DFT results

With revPBE, we obtain for the (100) surface of WGeSi [Cmmm] (9.2 Å film) (remark: doubtful: it includes the strain energy of another functional's geometry) a surface energy of 1.72 J/m².

With GGA-PBE, we obtain for a neutral S-on-Tl antisite (6-fold site) in NbS₂Se₂Tl₃ [Fmm2, No. 42] (32 atoms/cell) a net spin moment of the cell of 0.979 μB and a largest spin moment on one atom of 0.161 μB.

With RPBE, we obtain for Co₉S₈ [I4/mmm, No. 139] a density of states within about 0.4 eV of the Fermi level of 0.455 states/eV per atom.

As measured, O2Si (phase not stated) has a mean surface energy of 0.307 J/m² (silica). With PBEsol+D3(BJ), we obtain for the (110) surface plane of orthorhombic tridymite (O₂Si) [C222₁, No. 20] (d_slab = 4.4 Å) (remark: doubtful: it includes the strain energy of another functional's geometry) a surface energy of 0.64 J/m².

Experimentally, N4Si3 (amorphous) has an electron affinity of 2.1 eV. With GGA-PBEsol, we obtain for the (0001) surface plane of beta-N₄Si₃ (d_slab = 4.4 Å) an electron affinity of 4.64 eV.

Calculations on GaInN₅Sc₃ [Cm, No. 8] with GGA-PBEsol yield a lattice constant a of 10.48 Å, a lattice constant b of 3.160 Å and a lattice constant c of 7.689 Å.

In the lab, InSe (P63/mmc) shows a band gap of 1.34 eV (as the energy of the lowest free exciton, at 17 K, by optical absorption, on a single crystal). With B3LYP, we obtain for β-InSe a computed widest gap near the Fermi level of 1.420 eV and a computed gap between filled and empty levels of 1.420 eV.

Calculations on the (11-20) surface plane of GeNi₂Pt₂Si [P3m1, No. 156] (d_slab = 5.9 Å) with GGA-PBEsol yield a mean distance to the nearest neighbour of 2.345 Å, a distance between the film's outermost nuclei of 4.101 Å and a shortest distance between two atoms of 2.268 Å.

With PET-MAD-S 1.6 (machine-learned potential), we obtain for Si replacing Al (10-fold site) in Al₉AuCaCo [P-6m2, No. 187] (1/18 substitution) a substitution energy of 0.63 eV.

With r²SCAN, we obtain for Se replacing I in a sheet of IIn₂Sb (Se doping level: 25%) (remark: doubtful) a work function of 4.74 eV.

With GGA-PBEsol, we obtain for the (100) surface plane of LiRbS [P4/nmm, No. 129] (d_slab = 13.1 Å) an ionization potential of 3.85 eV.

With PBE+D3(BJ), we obtain for P replacing Se in HfSe₂ [P-3m1, No. 164] (1-in-18 doping, with -1.5% equibiaxial strain parallel to (0001)) a lattice constant a of 3.660 Å, a lattice constant c of 6.077 Å, a mean distance from the doped site to its 3 nearest neighbours of 2.523 Å and a change in volume per atom of -0.603 %.

Calculations on the (110) surface of MgLuLi2 [Fm-3m] (12.5 Å film) with GGA-PBE yield a work function of 3.34 eV.

Calculations on the (100) surface plane of AgAlCo [I4mm, No. 107] (d_slab = 7.2 Å) with GGA-PBEsol yield a density of states within about 0.2 eV of the Fermi level of 1.022 states/eV per atom.

Calculations on the (110) surface of Rb2ClBr [P4/mmm] (14.5 Å film) with GGA-PBE yield an ionization potential of 5.37 eV.

With GGA-PBEsol, we obtain for the (010) surface plane of Hg₃Se₂Te₂Zn [Cm, No. 8] (d_slab = 4.4 Å) an electron affinity of 3.84 eV.